Calculated properties

SrGa4 in I4/mmm by r2SCAN -> enthalpy of formation -0.48 eV/atom
Ir2Pt3Ga in C2/m by r2SCAN -> enthalpy of formation -0.10 eV/atom
PrOsGe in P4/nmm by r2SCAN -> enthalpy of formation -0.50 eV/atom
fluorite-type NbH2 in Fm-3m by PBE -> enthalpy of formation -0.24 eV/atom
La2Zr2O7 in Fd-3m by r2SCAN -> enthalpy of formation -3.80 eV/atom; vs lab value: formation enthalpy = -4102 kJ/mol (powder, 298 K, high-temperature oxide melt drop solution calorimetry)
Sm2O3 in P-3m1 by r2SCAN -> enthalpy of formation -3.71 eV/atom; vs lab value: Sm2O3 (phase not stated): formation enthalpy = -1810 kJ/mol
CuCrO4 in Cmcm by r²SCAN+U -> enthalpy of formation -1.36 eV/atom
rhombohedral ZnIn2S4 in R3m by r²SCAN+rVV10 -> enthalpy of formation -0.76 eV/atom